Calculated properties

non-SCC DFTB (tight binding) gives orthorhombic SiO2 (silicon dioxide) (Pna21) an atomic volume of 14 Å3/atom. Experimentally, SiO2 (P3121) has a volume of 12.62 Å³/atom (diffraction).
EAM (force field) gives trigonal CoPdNi (P3m1) an atomic volume of 13 Å3/atom.
r2SCAN gives monoclinic FeSO4F (C2/c) (remark: not the ground state) an atomic volume of 12 Å3/atom.
PBE+D3(BJ) predicts that ε-InSe (P-6m2) has an atomic volume of 29 Å3/atom.